Simulation summary

## tetragonal Ir in P4$_{2}$/mnm
r²SCAN results
volume per atom: 14.4 Å^3/atom
expt.: Ir (Fm-3m): volume = 14.15 Å³/atom (diffraction)